When Li2IrIn (F-43m) (at 5 GPa) is calculated with DFT (PBE), the density of states N(E) averaged over approximately E_F ± 0.2 eV is 0.302 states/eV per atom and the average electron speed at the Fermi level is 8.156 10⁵ m/s. We ran r2SCAN+D3(BJ) on AuAlSe2 (Pmn21) (+2.4% uniaxial strain along [100]) and found that its calculated minimum direct band gap is 0.751 eV. We ran DFT-LDA on trigonal MgO2Zn (P3m1) and found that its frequency of the lowest Γ-point optical mode (negative values denote imaginary frequencies) is 127.4 cm⁻¹. When rhombohedral C5Ti4W (R-3m) (under uniaxial strain of +3.6% in the [0001] direction) is calculated with PET-OMat-S (machine-learned potential), the average volume per atom is 10.4 Å³/atom. When monoclinic Hf5N6Sn (C2/m) (+2.4% (010) biaxial strain) is calculated with DFT (PBEsol), the longest Hf bond length in the first coordination shell is 2.365 Å and the out-of-plane strain normal to (010) is -1.627 %. We ran DFT (PBE) on tetragonal BaO3Ti (P4mm) and found that its unit cell dimension a is 3.996 Å, its lattice parameter c is 4.227 Å, its calculated density is 5.736 g/cm3 and its average nearest-neighbor distance is 2.093 Å. Measurements on it find a = 3.992, c = 4.036 Å (ferroelectric tetragonal perovskite, 300 K) and a density of 6 g/cm³ (300 K). We ran DFT (PBEsol) on GaAl2BN4 (Pm) and found that its average volume per atom is 9.5 Å³/atom. We ran MACE-MPA-0 (machine-learned potential) on monoclinic NbO5Ta (Pm) (under uniaxial strain of +1.5% in the [001] direction) and found that its average volume per atom is 14.4 Å³/atom. When Sc2AlGaSb4 (P4/mmm) is calculated with PET-MAD-S 1.6 (machine-learned potential), the incompressibility is 64 GPa. We ran B3LYP on trigonal Ge3Si (P3m1) (+3% (0001) biaxial strain) (remark: doubtful: the step to a band edge, which was taken from another method's bands, may not hold here) and found that its calculated electronic band gap is 0.18 eV. We ran MACE-MPA-0 (machine-learned potential) on orthorhombic AlGaSrTe4 (I222) and found that its Voigt–Reuss–Hill shear modulus is 15.17 GPa and its modulus of elasticity (Hill average) is 37.59 GPa. We ran DFT (PBEsol) on SnGeSi2O8 (Pm) (+2.4% uniaxial strain along [001]) and found that its hole effective mass (harmonic mean over directions) is 1.533 m0, its total energy per atom referenced to zero strain is 3.463 meV per atom and its stress along the uniaxial loading direction (positive for tension) is 5.180 GPa. We ran DFT (PBE) on Ag2CuSn (P21/m) and found that its average volume per atom is 17.8 Å³/atom. We ran AM05 on rhombohedral CoPd (R-3m) and found that its net magnetization is 1.07 μB per atom. As measured, CoPd (phase not stated) has a saturation moment per atom of 1.16 μB. When body-centered cubic Li is calculated with DFT (PBE), the incompressibility is 14 GPa. Experimentally, it has a bulk modulus of 11.55 GPa (isothermal). When Pb2Zn2SeTe3 (Pmmm) is calculated with MACE-MPA-0 (machine-learned potential), the frequency of the lowest Γ-point optical mode (negative values denote imaginary frequencies) is -90.05 cm⁻¹. We ran DFT (PBEsol) on trigonal AgCl6Li5 (P-3m1) (under uniaxial strain of -3% in the [1-100] direction) and found that its total energy per atom referenced to zero strain is 2.454 meV per atom and its stress along the uniaxial loading direction (positive for tension) is -1.540 GPa. We ran PET-MAD-S 1.6 (machine-learned potential) on trigonal AlGaN2 (P3m1) (-0.5% (0001) biaxial strain) and found that its average volume per atom is 10.8 Å³/atom. We ran PBE0 on NiAs-type MnSe (+1% (0001) biaxial strain) and found that its calculated electronic band gap is 2.59 eV. Experiment gives unstrained MnSe (NaCl type, Fm-3m) a band gap of 2.5 eV. When Cd2SSe (R-3m) is calculated with PET-OMAD-S (machine-learned potential), the average volume per atom is 21.0 Å³/atom. We ran DFT (PBEsol) on orthorhombic Si2SrZr (Amm2) (+0.5% (001) biaxial strain) and found that its longest Zr bond length in the first coordination shell is 2.828 Å and its out-of-plane strain normal to (001) is -0.729 %. When cubic Br6GeK2 (Fm-3m) is calculated with r2SCAN meta-GGA, the average volume per atom is 31.3 Å³/atom. When orthorhombic Al2GaN6Sc3 (Amm2) (+2.4% (100) biaxial strain) is calculated with DFT (PBEsol), the hole effective mass (harmonic mean over directions) is 0.417 m0, the total energy per atom referenced to zero strain is 13.47 meV per atom and the mean in-plane stress σ_∥ (positive = tensile) is 7.462 GPa. We ran DFT (PBE) on HfTi3Si4 (P21/m) (-1.5% biaxial strain in the (001) plane) and found that its average volume per atom is 15.2 Å³/atom. We ran SevenNet-l3i5 (machine-learned potential) on tetragonal CoNi3Pt2Si6 (P4mm) (-0.5% (001) biaxial strain) and found that its total energy per atom referenced to zero strain is 0.343 meV per atom and its mean in-plane stress σ_∥ (positive = tensile) is -0.884 GPa. We ran GFN1-xTB (tight binding) on orthorhombic GeSi (Ama2) (under uniaxial strain of -1% in the [010] direction) and found that its total energy per atom referenced to zero strain is 0.558 meV per atom and its stress along the uniaxial loading direction (positive for tension) is -0.764 GPa. We ran DFT (PBEsol) on hexagonal Al5Rh2 (P6_3/mmc) (+1.5% (10-10) biaxial strain) and found that its lattice parameter c is 7.947 Å, its calculated density is 5.274 g/cm3, its average nearest-neighbor distance is 2.468 Å, its shortest bond length from Al to its first coordination sphere is 2.440 Å, its longest Al bond length in the first coordination shell is 3.122 Å and its out-of-plane strain normal to (10-10) is -1.022 %. In experiments on unstrained Al5Rh2 (D8_11, P63/mmc), a = 7.893, c = 7.854 Å. When ScAlIn2N4 (P2/m) (-1% biaxial strain in the (001) plane) is calculated with PET-OMAD-S (machine-learned potential), the average volume per atom is 11.0 Å³/atom. When Al3PAs2 (P3m1) (at 1 GPa) is calculated with DFT (PBEsol), the average volume per atom is 21.8 Å³/atom. When trigonal Al8N5P3 (P3m1) is calculated with PET-OMat-S (machine-learned potential), the incompressibility is 123 GPa. When orthorhombic Ag5Bi2Cu (Pmm2) is calculated with MACE-MPA-0 (machine-learned potential), the Voigt–Reuss–Hill shear modulus is 16.24 GPa, the modulus of elasticity (Hill average) is 44.93 GPa, the Poisson's ratio (Voigt–Reuss–Hill average) is 0.383, the longitudinal sound speed in the polycrystalline material is 2.892 km/s, the S-wave velocity of the polycrystalline material is 1.260 km/s and the Debye temperature Θ_D from the average sound velocity is 154.3 K. We ran r2SCAN meta-GGA on orthorhombic CaIn2Se4 (Aem2) and found that its average electron effective mass is 0.24 m0.